Crystal & Space group & System & Method & Remark & Result & expt. \\
\hline
ordered Mg$_{0.5}$Hg$_{0.5}$S & C2/m & - & SG4 & - & shear modulus (Hill average) 15.79 GPa; Young's modulus (Hill average) 40.81 GPa; Poisson's ratio (Hill average) 0.293; longitudinal speed of sound in a polycrystal 3.092 km/s; transverse speed of sound in a polycrystal 1.674 km/s & - \\
Cs2SrMg2S4 & C2/m & - & SevenNet-l3i5 (machine-learned potential) & - & volume 30.7 Å³/atom & - \\
Cr-Co-Pt compound CrCoPt$_2$ & P4/mmm & - & PBEsol+DMFT & - & largest lasting moment of a d shell in the paramagnet 3.438 μB; largest instantaneous moment of a d shell 3.708 μB & - \\
Al$_3$As$_2$InSb$_2$ & R3m & - & r²SCAN & - & mean electron effective mass 0.09 m_e & - \\
barium lanthanum ruthenium germanide BaLaRu$_2$Ge$_2$ & P4mm & - & PET-OMAD-S (machine-learned potential) & - & formation energy -0.56 eV/atom & - \\
Mo-Cu-Rh compound Mo$_2$CuRh & I4/mmm & - & PBEsol & - & formation energy 0.07 eV/atom & - \\
scandium gallium aluminum nitride ScGaAlN$_3$ & P3m1 & -1.5% isotropic strain within the (0001) plane & HSE06 & - & computed smallest direct gap 3.103 eV & - \\
Mg-Ti-Mo compound MgTi$_2$Mo & P4/mmm & - & r²SCAN & - & density of states within about 0.2 eV of the Fermi level 0.959 states/eV per atom; mean Fermi velocity 2.679 10⁵ m/s & - \\
AlCu & Cmmm & - & PBEsol & - & volume 14.8 Å³/atom & AlCu (C2/m): volume = 14.03 Å³/atom (diffraction) \\
BrCl$_3$NaRbTl$_2$ & Pm & - & EV93 & doubtful & hole mass (harmonic mean over directions) 1.468 m_e & - \\
yavapaiite-type BaGeP2O8 & C2/m & - & B1WC & - & computed band gap 6.33 eV & - \\
Ta2O5 & Pmmn & - & rev-vdW-DF2 & - & computed smallest direct gap 3.033 eV & Ta2O5 (Amm2): band gap = 4.0 eV (powder, diffuse reflectance) \\
rhodium aluminum sulfide RhAl$_3$S$_6$ & R-3 & uniaxial [0001] strain of +1.6% & LDA & - & energy relative to the unstrained cell 1.309 meV/atom; uniaxial stress, positive in tension 1.580 GPa & - \\
silver dicyanamide (AgC$_2$N$_3$) & Pnma & uniaxial [001] strain of -3% & r²SCAN & - & computed smallest direct gap 4.126 eV & - \\
NSTa & C2/m & - & r2SCAN+D3(BJ)-ATM & - & volume 19.0 Å³/atom & - \\
lanthanum scandium indium nitride La$_2$Sc$_3$In$_2$N$_7$ & R3m & - & RS-DDH+SOC & - & computed smallest direct gap 1.584 eV & - \\
AlBN$_2$ & P-4m2 & pressure: 2.5 GPa & WC & - & computed band gap 2.99 eV & - \\
F$_6$InMgTlZn & F-43m & - & MS2 & - & energy of mixing from MgTl2ZnF6 and MgIn2ZnF6 in the Fm-3m structure -0.126 meV/atom & - \\
barium tantalum oxide Ba$_2$Ta$_2$O$_7$ & Imma & - & DD-r2SCANH & - & computed band gap 5.24 eV & - \\
Au-Cu-Sn compound Au$_2$CuSn & P4/mmm & - & HSE06 & - & formation energy -0.02 eV/atom & - \\
antiperovskite AlNTi$_3$ & - & - & PET-OMAD-S (machine-learned potential) & - & highest zone-centre vibration of the computed cell 665.7 cm⁻¹ & - \\
TiNiPt5 & P4/mmm & - & AM05 & - & net magnetic moment 0.17 μB/atom & - \\
half-Heusler IrSbTi & F-43m & - & PET-OMAD-S+D3(BJ) (machine-learned potential) & - & shear modulus (Hill average) 41.80 GPa; Young's modulus (Hill average) 114.3 GPa; elastic constant C11 191.0 GPa; elastic constant C12 120.6 GPa; elastic constant C44 46.89 GPa; Poisson's ratio (Hill average) 0.368 & - \\
ferroelectric LN & - & -1% isotropic strain within the (0001) plane & MN15-L & - & computed smallest direct gap 4.357 eV & unstrained LiNbO3 (R3c): smallest direct gap = 3.8 eV (single crystal, optical absorption) \\
iridium aluminum oxide IrAlO$_4$ & I4$_1$md & - & SevenNet-l3i5 (machine-learned potential) & - & lowest optical phonon at the zone centre (negative if imaginary) 151.8 cm⁻¹ & - \\
strontium hafnate (SrHfO$_3$) & R-3c & - & DD-RSH-CAM & - & computed smallest direct gap 7.037 eV & SrHfO3 (Pnma): band gap = 6.1 eV (film, spectroscopic ellipsometry) \\
Au$_2$Cl$_2$CsF$_4$Rb & Cm & - & PET-MAD-S 1.6 (machine-learned potential) & - & volume 25.4 Å³/atom & - \\
ordered GeS$_{0.4}$Se$_{0.6}$ & I4/mmm & - & r2SCAN+rVV10+SOC & - & volume 20.9 Å³/atom & - \\
CaTiF6 & Fm-3m & -1% uniaxial strain along [110] & HSE06 & - & computed smallest direct gap 7.068 eV & - \\
Ti-Pd compound Ti$_5$Pd & Cmmm & - & PET-OMAD-S (machine-learned potential) & - & shear modulus (Hill average) 22.29 GPa; Young's modulus (Hill average) 62.81 GPa; Poisson's ratio (Hill average) 0.409; longitudinal speed of sound in a polycrystal 4.910 km/s; transverse speed of sound in a polycrystal 1.928 km/s; elastic Debye temperature 258.4 K & - \\
ordered Mg$_{0.5}$Cd$_{0.5}$O & R3m & - & PBEsol & without LO-TO splitting & highest zone-center phonon frequency 549 cm-1 & - \\
Mo$_2$S$_5$Se$_3$Ti$_2$ & P3m1 & - & HSE06+D3(BJ) & - & density of states within about 0.4 eV of the Fermi level 0.118 states/eV per atom & - \\